First-principles data

Task: estimate the LDA result for hexagonal GaTe (P6_3/mmc) (-2.4% uniaxial strain along [1-100]) (remark: doubtful: the gap is so narrow that the bands may be crossed or inverted).
Answer: calculated smallest direct gap 0.714 eV
As measured, GaTe (P63/mmc) has a smallest direct gap of 1.45 eV (film, optical transmission).

Q: What does HISS+SOC give for ordered Ga0.4Al0.6As (Cm) (at 4 GPa)?
A: The calculated smallest direct gap is 2.929 eV.

Q: What does HSE06+D3(BJ) give for PN2F5 (P1) (at 1.5 GPa)?
A: The calculated smallest direct gap is 10.27 eV.

Task: estimate the r2SCAN result for Pb2SeTe (Pmm2).
Answer: calculated smallest direct gap 0.744 eV
As measured, PbSe0.5Te0.5 (alloy, Fm-3m) has a band gap of 0.3 eV (300 K, optical gap).

Task: estimate the PBEsol result for Ba2In2O5 (Ima2) (-1.2% uniaxial strain along [100]).
Answer: calculated smallest direct gap 1.046 eV
Experimentally, Ba2In2O5 (Ima2) has an optical gap of 2.94 eV (at an unstated temperature, by diffuse reflectance spectroscopy, on a polycrystal).

Q: What does r2SCAN give for fergusonite LuNbO4 (C2/c) (+2.4% uniaxial strain along [100], other dimensions held)?
A: The calculated smallest direct gap is 4.182 eV.

Q: What does LDA give for CaMgSe2 (R-3m)?
A: The calculated smallest direct gap is 2.737 eV.

Task: estimate the HSE06 result for Cu3In3SiSe8 (P-4) (on the lattice of Cu3Ga3SiSe8).
Answer: calculated smallest direct gap 1.656 eV

Q: What does HSE06 give for Ag2InGaF6 (C2/m)?
A: The calculated smallest direct gap is 2.488 eV and the hole mass (harmonic mean over directions) is 2.487 m_e.

Task: estimate the HSE06 result for NaAgYInI6 (R3) (-1% biaxial strain in the (0001) plane).
Answer: calculated smallest direct gap 3.351 eV, energy relative to the unstrained cell 0.553 meV/atom and mean in-plane stress, positive in tension -0.220 GPa

Q: What does DD-r2SCANH give for BaAl2Si2O8 (P-3)?
A: The calculated smallest direct gap is 9.101 eV.

Task: estimate the HSE06 result for AlAs.
Answer: calculated smallest direct gap 2.884 eV
In the lab, AlAs (F-43m) shows a smallest direct gap of 3.0 eV (zincblende).

Task: estimate the r2SCAN+rVV10 result for BiO2 (C2/c) (-2.4% uniaxial strain along [100]).
Answer: calculated smallest direct gap 1.757 eV
Experiment gives unstrained BiO2 (C2/c) a band gap of 2.0 eV (powder).

Task: estimate the GW (G0W0@r2SCAN) result for CaZrSe2 (P6_3/mmc).
Answer: calculated smallest direct gap 1.050 eV

Q: What does HSE06 give for TiSi3C4 (Amm2)?
A: The calculated smallest direct gap is 2.587 eV.

Task: estimate the r2SCAN+rVV10 result for Hf2NbV5S12 (P1) (+1.2% biaxial strain in the (001) plane).
Answer: calculated smallest direct gap 0.690 eV

Task: estimate the HSE06 result for AgLiSn2Br6 (R3).
Answer: calculated smallest direct gap 3.708 eV

Q: What does HSE06 give for In2Al2PSb3 (P-4m2)?
A: The calculated smallest direct gap is 1.081 eV, the hole mass (harmonic mean over directions) is 0.164 m_e, the shear modulus (Hill average) is 30.64 GPa, the Young's modulus (Hill average) is 77.64 GPa, the elastic constant C11 is 102.3 GPa and the elastic constant C12 is 22.79 GPa.

Task: estimate the HSE06 result for WO3 (Pm-3m).
Answer: calculated smallest direct gap 2.837 eV
As measured, WO3 (P21/c) has a smallest direct gap of 3.5 eV (direct optical gap, photoelectrochemical).

Task: estimate the r2SCAN+rVV10 result for C2HgN2 (I-42d) (at 2 GPa).
Answer: calculated smallest direct gap 4.985 eV

Task: estimate the DD-PBE0 result for BaFCl (P4/nmm) (on the lattice of EuFCl).
Answer: calculated smallest direct gap 7.315 eV

Q: What does HISS give for rock-salt CdO (+1.6% biaxial strain in the (001) plane) (remark: doubtful)?
A: The calculated smallest direct gap is 3.267 eV.
When unstrained CdO (Fm-3m) is measured, the smallest direct gap is 2.28 eV (100 K, thermoreflectance).

Q: What does DD-r2SCANH give for PdPbCl6 (R-3m)?
A: The calculated smallest direct gap is 2.251 eV.

Task: estimate the LAK result for Ag2HgBr2I2 (P1) (-0.75% biaxial strain in the (010) plane).
Answer: calculated smallest direct gap 1.657 eV